SnSiC2 (P3m1) (P3m1 order with 25% unlike pairs) was studied in DFT-PBEsol, where its V/N equals 13.1 Å3/atom.
Within DFT-PBEsol, ordered GeS0.2Se0.4Te0.4 (Cm) (under biaxial strain of -4.5% in the (001) plane) is found to have a V/N of 22.2 Å3/atom.
MgRhP2 (R3m) was studied in SevenNet-l3i5 (machine-learned potential), where its V/N equals 20.7 Å3/atom.
Co3Cu3Cd2N2 (P-4m2) (+1.6% biaxial strain in the (001) plane) was studied in PET-OMat-S (machine-learned potential), where its V/N equals 12.1 Å3/atom.
CrTi2TaC4 (Cmmm) (-1% axial strain in the [001] direction) was studied in MACE-MPA-0 (machine-learned potential), where its V/N equals 9.8 Å3/atom.
ordered In0.2Ga0.8P (Imm2) was studied in DFT-PBE, where its V/N equals 21.9 Å3/atom.
LiGaTaP3 (Ama2) was studied in PET-MAD-S 1.6 (machine-learned potential), where its V/N equals 16.5 Å3/atom.
Within DFT (LDA), rhombohedral Bi2Se3 (R-3m) is found to have a V/N of 27.2 Å3/atom. When Bi2Se3 (R-3m) is measured, the volume is 28.38 Å³/atom (diffraction).